First-principles data

GeO2Zn (P4/nmm) was studied in rev-vdW-DF2 (remark: doubtful), where its c equals 7.551 Å.

defect chalcopyrite zinc thiogallate (I-4) (uniaxial strain ε = +1% along [100]) was studied in r²SCAN, where its c equals 10.36 Å, its crystallographic density D_x equals 3.767 g/cm3, its mean NN distance equals 2.293 Å, its minimum first-shell coordination distance d_min of Ga equals 2.284 Å, its first-shell Ga bond distance (max.) equals 2.290 Å and its mean lateral strain ε_lat equals -0.311 %. Experimentally, unstrained ZnGa2S4 (thiogallate, I-4) has a = 5.274, c = 10.44 Å and a density of 3.8 g/cm³.

Within GGA-PBEsol, ordered Cu2Sb0.5As0.5 (P4mm) (uniaxial strain ε = -2% along [100]) is found to have a c of 5.987 Å, a crystallographic density D_x of 8.485 g/cm3, a mean NN distance of 2.508 Å, a minimum first-shell coordination distance d_min of As of 2.532 Å, a first-shell As bond distance (max.) of 2.717 Å and a mean lateral strain ε_lat of 0.622 %.

Within GGA-PBEsol, β-BaCu2S2 (uniaxial strain ε = +1% along [100]) is found to have a c of 12.36 Å, a crystallographic density D_x of 5.933 g/cm3, a mean NN distance of 2.534 Å, a minimum first-shell coordination distance d_min of S of 2.361 Å, a first-shell S bond distance (max.) of 2.372 Å and a mean lateral strain ε_lat of -0.231 %. Experiment gives BaCu2S2 (I4/mmm) a = 3.907, c = 12.648 Å (film, grazing-incidence X-ray diffraction).

HfN6Zr5 (P-6m2) (biaxial ε_∥ = +1%, (10-10) plane) was studied in r²SCAN, where its c equals 16.61 Å, its crystallographic density D_x equals 8.181 g/cm3, its mean NN distance equals 2.283 Å, its minimum first-shell coordination distance d_min of Zr equals 2.288 Å, its first-shell Zr bond distance (max.) equals 2.323 Å and its out-of-plane strain normal to (10-10) equals -0.520 %.

ordered Ta0.5Nb0.5Ru (P4/mmm) (biaxial ε_∥ = -3%, (100) plane) was studied in GGA-PBEsol, where its c equals 6.625 Å, its crystallographic density D_x equals 13.03 g/cm3, its mean NN distance equals 2.683 Å, its minimum first-shell coordination distance d_min of Nb equals 2.759 Å, its first-shell Nb bond distance (max.) equals 3.125 Å and its out-of-plane strain normal to (100) equals 3.469 %.

manganese telluride (MnTe) (P63/mmc) (uniaxial strain ε = -2% along [11-20]) was studied in GGA-PBEsol (remark: not the ground state; doubtful), where its c equals 5.699 Å, its mean NN distance equals 2.751 Å, its minimum first-shell coordination distance d_min of Te equals 2.751 Å and its first-shell Te bond distance (max.) equals 2.774 Å. In experiments on unstrained MnTe (P63/mmc), a = 4.116, c = 6.661 Å (polycrystal, 4 K, neutron powder diffraction).

α-germanium nitride (biaxial ε_∥ = +2%, (10-10) plane) was studied in GGA-PBEsol, where its c equals 6.071 Å, its crystallographic density D_x equals 5.085 g/cm3, its mean NN distance equals 1.848 Å, its minimum first-shell coordination distance d_min of N equals 1.837 Å, its first-shell N bond distance (max.) equals 1.872 Å and its out-of-plane strain normal to (10-10) equals -1.489 %. As measured, unstrained Ge3N4 (α, P31c) has a = 8.196, c = 5.93 Å and a density of 5.25 g/cm³.

Within GGA-PBE, ilmenite cobalt titanate (biaxial ε_∥ = -1.5%, (10-10) plane) is found to have a c of 13.79 Å, a crystallographic density D_x of 5.042 g/cm3, a mean NN distance of 1.907 Å, a minimum first-shell coordination distance d_min of Ti of 1.872 Å, a first-shell Ti bond distance (max.) of 2.115 Å and an out-of-plane strain normal to (10-10) of 1.458 %. Experimentally, unstrained CoTiO3 (R-3) has a density of 4.987 g/cm³. Experimentally, unstrained CoTiO3 (ilmenite type, R-3) has a = 5.066, c = 13.918 Å (298 K, X-ray diffraction).

magnesium metasilicate (MgSiO3) (Pmn21) (under an applied pressure of 2 GPa) was studied in r²SCAN (remark: doubtful), where its c equals 9.593 Å.

Within GGA-PBEsol, ILaS4Sc2 (P4/mmm) (uniaxial strain ε = -2% along [100]) is found to have a c of 10.49 Å, a crystallographic density D_x of 3.388 g/cm3, a mean NN distance of 2.575 Å, a minimum first-shell coordination distance d_min of Sc of 2.464 Å, a first-shell Sc bond distance (max.) of 2.797 Å and a mean lateral strain ε_lat of 0.789 %.

Cs2F12Zn3Zr (R-3m) (biaxial ε_∥ = +3.6%, (0001) plane) was studied in r²SCAN (remark: doubtful), where its c equals 18.80 Å, its first-shell Zn bond distance (max.) equals 2.113 Å and its out-of-plane strain normal to (0001) equals -2.796 %.

Within GGA-PBE, AlPb3 (P-6m2) (remark: doubtful) is found to have a c of 10.61 Å.

CsPbCl2Br (P4/mmm) (-2% uniaxial strain along [100]) was studied in GGA-PBEsol, where its c equals 5.915 Å, its crystallographic density D_x equals 4.444 g/cm3, its mean NN distance equals 3.043 Å, its minimum first-shell coordination distance d_min of Br equals 2.958 Å, its first-shell Br bond distance (max.) equals 2.958 Å and its mean lateral strain ε_lat equals 0.254 %.

Within r²SCAN, O6PbSrTi2 (P4/mmm) (under an applied pressure of 2 GPa) (remark: doubtful) is found to have a c of 7.830 Å.

Ge2PbSi (R3m) (biaxial ε_∥ = -3%, (11-20) plane) was studied in GGA-PBE, where its c equals 20.48 Å, its crystallographic density D_x equals 6.032 g/cm3, its mean NN distance equals 2.475 Å, its minimum first-shell coordination distance d_min of Si equals 2.383 Å, its first-shell Si bond distance (max.) equals 2.538 Å and its out-of-plane strain normal to (11-20) equals 2.231 %.